{"formula": "MgPdCuGa", "sg": "No. 216", "xc": "rVV10+SOC", "remark": "without LO-TO splitting", "highest Γ-point phonon frequency [1/cm]": 264}
{"formula": "CaZrTeO6", "sg": "No. 149", "xc": "DFT (PBEsol)", "remark": "without LO-TO splitting", "highest Γ-point phonon frequency [1/cm]": 662}
{"formula": "ordered Cs1.5Rb0.5AuP", "sg": "No. 6", "case": "under biaxial strain of +3% in the (001) plane, other dimensions fixed", "xc": "r2SCAN meta-GGA", "remark": "without LO-TO splitting", "highest Γ-point phonon frequency [1/cm]": 281}
{"formula": "ordered ScP0.25As0.75", "sg": "No. 65", "case": "uniaxially strained by -3% along [010]", "xc": "r2SCAN meta-GGA", "remark": "without LO-TO splitting", "highest Γ-point phonon frequency [1/cm]": 337}
{"formula": "LiMgHgSb", "sg": "No. 216", "xc": "WC", "remark": "without LO-TO splitting", "highest Γ-point phonon frequency [1/cm]": 229}
{"formula": "KMnF2Cl2", "sg": "No. 123", "xc": "PET-OMat-S (machine-learned potential)", "remark": "without LO-TO splitting", "highest Γ-point phonon frequency [1/cm]": 448}
{"formula": "Zr4PtCu", "sg": "Cmmm", "xc": "DFT (PBEsol)", "remark": "without LO-TO splitting", "highest Γ-point phonon frequency [1/cm]": 219}
{"formula": "chalcopyrite zinc tin diphosphide", "case": "uniaxially strained by +1.6% along [001]", "xc": "CAM-B3LYP+SOC", "remark": "without LO-TO splitting", "highest Γ-point phonon frequency [1/cm]": 371}
{"formula": "AgInSTe", "sg": "Cc", "xc": "r2SCAN meta-GGA", "remark": "without LO-TO splitting", "highest Γ-point phonon frequency [1/cm]": 295}
{"formula": "InGaPBi", "sg": "No. 9", "xc": "r2SCAN meta-GGA", "remark": "without LO-TO splitting", "highest Γ-point phonon frequency [1/cm]": 338}
{"formula": "TiTe3 (titanium tritelluride)", "sg": "No. 11", "case": "at p = 4 GPa", "xc": "r²SCAN+D3(BJ)", "remark": "without LO-TO splitting", "highest Γ-point phonon frequency [1/cm]": 276}
{"formula": "Mg4ZnSe5", "sg": "R3m", "xc": "DFT (PBEsol)", "remark": "without LO-TO splitting", "highest Γ-point phonon frequency [1/cm]": 328}
{"formula": "ZrNbN2", "sg": "No. 123", "xc": "HSE06 hybrid DFT", "remark": "without LO-TO splitting", "highest Γ-point phonon frequency [1/cm]": 537}
{"formula": "ordered AlP0.6As0.4", "sg": "No. 44", "case": "at p = 4 GPa", "xc": "DFT (PBEsol)", "remark": "without LO-TO splitting", "highest Γ-point phonon frequency [1/cm]": 460}
{"formula": "InSiTe3", "sg": "No. 162", "case": "+2.4% equibiaxial strain in (0001)", "xc": "MACE-MPA-0+D3(BJ) (machine-learned potential)", "remark": "without LO-TO splitting", "highest Γ-point phonon frequency [1/cm]": 486}
{"formula": "orthorhombic MgSiN2", "sg": "Pna21", "case": "+1.6% biaxial strain in the (001) plane, other dimensions held", "xc": "DFT (PBEsol)", "remark": "without LO-TO splitting", "highest Γ-point phonon frequency [1/cm]": 925, "measured": "unstrained MgSiN2 (wurtzite-derived orthorhombic, Pna21): highest zone-centre phonon = 1026 cm⁻¹ (powder, Raman)"}
{"formula": "δ′-niobium(III) nitride", "case": "uniaxially strained by -1.6% along [0001]", "xc": "SevenNet-l3i5 (machine-learned potential)", "remark": "without LO-TO splitting", "highest Γ-point phonon frequency [1/cm]": 612}
{"formula": "ordered In0.2Ga0.8P", "sg": "No. 160", "case": "uniaxially strained by -2% along [0001]", "xc": "r2SCAN meta-GGA", "remark": "without LO-TO splitting", "highest Γ-point phonon frequency [1/cm]": 398}
{"formula": "HOF", "sg": "No. 19", "xc": "r²SCAN+D3(BJ)", "remark": "without LO-TO splitting", "highest Γ-point phonon frequency [1/cm]": 3416}
{"formula": "CdTiTeO6", "sg": "No. 149", "xc": "DFT (PBEsol)", "remark": "without LO-TO splitting", "highest Γ-point phonon frequency [1/cm]": 661}
{"formula": "ordered In0.8Ga0.2P0.2As0.8", "sg": "No. 44", "case": "uniaxially strained by -0.8% along [010]", "xc": "PET-OMat-S (machine-learned potential)", "remark": "without LO-TO splitting", "highest Γ-point phonon frequency [1/cm]": 300}
{"formula": "ScSb2Se2S2Br", "sg": "No. 12", "case": "uniaxially strained by -1% along [010]", "xc": "SevenNet-0+D3(BJ) (machine-learned potential)", "remark": "without LO-TO splitting", "highest Γ-point phonon frequency [1/cm]": 285}
{"formula": "rutile tin(IV) oxide", "xc": "DFT-LDA", "remark": "without LO-TO splitting", "highest Γ-point phonon frequency [1/cm]": 758, "measured": "highest zone-centre phonon = 776 cm⁻¹ (rutile, single crystal, B2g, Raman)"}
{"formula": "Zr2VGa3", "sg": "No. 166", "xc": "DFT (PBEsol)", "remark": "without LO-TO splitting", "highest Γ-point phonon frequency [1/cm]": 366}
{"formula": "ordered In0.75Al0.25P", "sg": "No. 160", "xc": "DFT (PBEsol)", "remark": "without LO-TO splitting", "highest Γ-point phonon frequency [1/cm]": 429}
{"formula": "SnGeSi8", "sg": "R3m", "xc": "DFT (PBEsol)", "remark": "without LO-TO splitting", "highest Γ-point phonon frequency [1/cm]": 488}
{"formula": "AgCuIn2Se4", "sg": "No. 82", "xc": "PET-OMAD-S (machine-learned potential)", "remark": "without LO-TO splitting", "highest Γ-point phonon frequency [1/cm]": 205}
{"formula": "gamma-TiCu", "case": "[100], [001] shear strain component = +3%", "xc": "HISS", "remark": "without LO-TO splitting", "highest Γ-point phonon frequency [1/cm]": 333}
{"formula": "Sc2RuIn", "sg": "No. 123", "case": "at p = 1 GPa", "xc": "HSE06 hybrid DFT", "remark": "doubtful; without LO-TO splitting", "highest Γ-point phonon frequency [1/cm]": 320}
{"formula": "Br3F", "sg": "No. 36", "case": "at p = 4 GPa", "xc": "r²SCAN+D3(BJ)", "remark": "without LO-TO splitting", "highest Γ-point phonon frequency [1/cm]": 398}
{"formula": "AgBiSTe", "sg": "R3m", "xc": "PET-OMAD-S (machine-learned potential)", "remark": "without LO-TO splitting", "highest Γ-point phonon frequency [1/cm]": 184}
{"formula": "YScGaN3", "sg": "No. 156", "xc": "PET-OMat-S (machine-learned potential)", "remark": "without LO-TO splitting", "highest Γ-point phonon frequency [1/cm]": 599}